Simulation summary

PBE run on ScBiAl2O6 [R3, No. 146] finished: static dielectric constant = 29
SevenNet-0+D3(BJ) (machine-learned potential) run on Bi5SbSe6 [P3m1, No. 156] finished: formation energy = -0.3 eV per atom
SevenNet-l3i5 (machine-learned potential) run on La2PbSnO6 [R-3, No. 148] finished: volume = 17 Å³ per atom
PBE run on Hf2TiN3 [P-3m1, No. 164], +3% isotropic strain within the (0001) plane finished: density of states within about 0.2 eV of the Fermi level = 0.363 states/eV per atom, energy relative to the unstrained cell = 27.54 meV/atom, mean in-plane stress, positive in tension = 13.35 GPa
GW (G0W0 from PBEsol) run on TiPN3 [Amm2, No. 38] finished: theoretical band gap = 1.8 eV
PBEsol run on Mn3Ni [Pm-3m, No. 221] (remark: doubtful) finished: elastic constant C44 = 216.3 GPa, Poisson's ratio (Hill average) = 0.274, longitudinal speed of sound in a polycrystal = 7.491 km/s, transverse speed of sound in a polycrystal = 4.178 km/s, elastic Debye temperature = 637.4 K
HSE06 run on ordered Mo0.5W0.5S2 [P-6m2, No. 187], +0.5% isotropic strain within the (0001) plane finished: theoretical smallest direct gap = 1.936 eV [experiment: unstrained Mo0.5W0.5S2 (alloy, 2H, P63/mmc): smallest direct gap 1.94 eV (80 K, reflectance spectroscopy)]
r2SCAN run on D03 Fe3Ni, pressurized to 6 GPa finished: density of states within about 0.2 eV of the Fermi level = 0.709 states/eV per atom, mean Fermi velocity = 3.341 10⁵ m/s, spin polarisation near the Fermi level = -63.82 %, largest spin moment on one atom = 2.903 μB
PBE+D3 run on Be2SnSe6O, 2D form finished: electron affinity = 4.5 eV
PET-MAD-S 1.6 (machine-learned potential) run on fluorite-type CoSi2 [Fm-3m, No. 225], +1.6% biaxial strain in (001), no Poisson relaxation finished: energy relative to the unstrained cell = 6.463 meV/atom, mean in-plane stress, positive in tension = 5.131 GPa
HSE06@PBE run on GaN, +3% isotropic strain within the (11-20) plane finished: theoretical band gap = 2.4 eV [experiment: unstrained GaN (P63mc): band gap 3.5 eV (bulk)]
PBEsol run on Cu2InAlO4 [C2/m] finished: theoretical band gap = 1.0 eV
PBE+U run on Mn4InO8 [P6_3mc, No. 186] finished: formation energy = -1.9 eV per atom
r2SCAN run on rock-salt ScN, pressurized to 5 GPa finished: lattice constant a = 4.476 Å, density = 4.366 g/cm³, mean distance to the nearest neighbour = 2.238 Å, shortest distance from N to its first shell of neighbours = 2.238 Å, longest distance from N to its first shell of neighbours = 2.238 Å, change in volume = -2.222 % [experiment: ScN (cubic, Fm-3m) at ambient pressure: density 4.21 g/cm³ (theoretical density); ScN (rocksalt, Fm-3m) at ambient pressure: a = 4.502 Å]
PBE run on Mg17La2 [P6_3/mmc, No. 194], -2% isotropic strain within the (11-20) plane finished: density of states within about 0.4 eV of the Fermi level = 0.456 states/eV per atom, energy relative to the unstrained cell = 5.500 meV/atom, mean in-plane stress, positive in tension = -1.829 GPa
PBE+D3(BJ) run on PVSe4 [P-6m2] finished: formation energy = -0.2 eV per atom